Compound  Space group  System  Method  Calculated band gap [eV]  measured
V₂O₂Se  I4₁md, tetragonal  under 4.5 GPa pressure  GGA-PBEsol  0.00  -
silver gallium telluride (AgGaTe₂)  Ama2, orthorhombic  -  GGA-PBEsol  0.00  AgGaTe2 (chalcopyrite, I-42d): band gap 1.32 eV (direct)
alpha-silicon nitride  -  ε_biax = -2.25% in the (0001) plane  GLLB-SC  8.05  unstrained Si3N4 (P31c): optical gap 5.6 eV (powder, diffuse reflectance edge)
B2 AuCd  -  ε_biax = +2.4% in the (001) plane  GGA-PBE  0.00  -
ZrSSe  -  2D sheet  HSEsol  1.12  -
ordered Zn₀.₅Cd₀.₅S₀.₅Se₀.₅  Pm, monoclinic  uniaxial strain ε = +1% along [010]  GGA-PBE  0.86  Zn0.5Cd0.5S0.5Se0.5 (wurtzite, P63mc): band gap 2.45 eV (film, 300 K, optical transmission)
MgZn₅O₆  Cm, monoclinic  ε_biax = +0.8% in the (001) plane  vdW-DF-cx  1.26  -
InGa3SeS3  P3m1  -  HSE06@PBE  1.90  -
BaCa₂Bi₂  P3̄m1, trigonal  -  HSE06@PBE  1.58  -
Zr₃Mo₃Si₂  R32, rhombohedral  ε_biax = +2% in the (0001) plane  GGA-PBEsol  0.00  -
γ-indium monoselenide  R3m, rhombohedral  uniaxial strain ε = +1.6% along [112̄0]  HSE06+D3(BJ)-ATM  0.89  unstrained InSe (rhombohedral, R3m): band gap 1.32 eV (indirect)
ordered W₀.₂₅Mo₀.₇₅S₂  P6̄m2, hexagonal  [112̄0] axis strained by +1.5%, remaining dimensions unchanged  HSE06@PBE  1.26  -
wurtzite cadmium sulphide  P6₃mc, hexagonal  ε_biax = -1.6% in the (0001) plane  HSE06@PBE  1.97  unstrained CdS (P63mc): band gap 2.4 eV (bulk)
rhombohedral perovskite LAO  -  (0001) biaxial strain, ε_∥ = +3%, ε_⊥ = 0  r²SCAN  4.47  unstrained LaAlO3 (perovskite, R-3c): band gap 5.6 eV
zinc-blende AlP  F-43m  -1% biaxial strain in the (110) plane  r²SCAN  1.76  unstrained AlP (F-43m): band gap 2.45 eV (300 K)
AgGaSeS  I2₁2₁2₁, orthorhombic  -  PBEsol+D3  0.68  AgGaSeS (alloy, I-42d): band gap 2.33 eV (nanostructure, UV-vis absorption edge extrapolation)
tin monoselenide (SnSe)  Fm3̄m, cubic  using the GeSe cell parameters  HSEsol  0.00  unstrained SnSe (B29, Pnma): band gap 0.88 eV
hafnium silicate (HfSiO₄)  R3̄m, rhombohedral  ε_biax = +0.75% in the (0001) plane  GGA-PBE  4.73  unstrained HfSiO4 (amorphous): band gap 6.0 eV
ordered MoSSe₀.₅Te₀.₅  P3m1, trigonal  uniaxial strain ε = -1% along [0001]  PBE0@PBE  1.45  -
SrMgGe  F4̄3m, cubic  -  GW (G0W0 from PBE)  1.19  -
kyanite (Al₂SiO₅)  -  under 1.5 GPa pressure  mBJ  7.72  Al2SiO5 (kyanite, P-1) at ambient pressure: band gap 9.4 eV (300 K, normal-incidence specular reflectance)
In₄YB₃N₈  P3m1, trigonal  -  HSE  1.15  -
TaSiGe  F222, orthorhombic  -  r²SCAN  0.00  TaSiGe (phase not stated): band gap 0 eV (metallic, no gap)
Pb₂OTe  P4̄m2, tetragonal  -  r²SCANh  0.00  -
PtPdSi2  P21/m  -1% biaxial strain in the (010) plane  rev-vdW-DF2  0.00  -
Y₃Si₆N₁₁  P4bm, tetragonal  -  HSE06@PBE  4.45  -
Co₂Ni₃Si₁₀  R3̄m, rhombohedral  uniaxial strain ε = +1% along [0001]  GGA-PBEsol  0.00  -
InAlO₃  R3̄c, rhombohedral  using the LaAlO₃ cell parameters  HSE06@PBE  3.10  -
Ti₄CoAlN₂  P6̄m2, hexagonal  uniaxial strain ε = +3% along [0001]  GGA-PBEsol  0.00  -
Hg₃Al₂S₆  R3, rhombohedral  -  HSE06@PBE  2.04  -
ordered W₀.₅Mo₀.₅Se₁.₅Te₀.₅  -  2D sheet, uniaxial strain of +1.5% in the sheet plane, transverse to the shortest primitive vector  RPBE  1.25  -
Ba₃ZrTi₂O₉  Cmm2, orthorhombic  ε_biax = -0.8% in the (100) plane  GGA-PBEsol  2.17  -